A two-dimensional (2D) nanosheet of beta-gallium monosulfide (2-layer slab) was studied in optB86b-vdW, where its ionization energy equals 6.13 eV. When GaS (P63/mmc) is measured, the ionisation energy is 6.5 eV (ultraviolet photoemission in ultrahigh vacuum).

Within DFT (PBEsol), the wurtzite cadmium monoxide (10-10) surface (P6_3mc) (d_slab = 9.4 Å) is found to have a conduction band minimum below the vacuum level of 5.34 eV.